## orthorhombic Ba2MnInS5 (space group Cmc2_1)
r2SCAN+rVV10 results
magnetic moment: 0.0 Bohr magnetons per atom

## GdRh2 (space group Fd-3m)
DFT (r2SCAN) results
magnetic moment: 2.3 Bohr magnetons per atom
expt.: saturation moment per atom = 2.343 μB (magnetisation in fields up to 50 kOe)

## Cs7Fe4S8 (space group Cc)
r2SCAN+rVV10 results
magnetic moment: 0.4 Bohr magnetons per atom

## Y2ZnTe (space group Cmcm)
r2SCAN+rVV10 results
magnetic moment: 0.1 Bohr magnetons per atom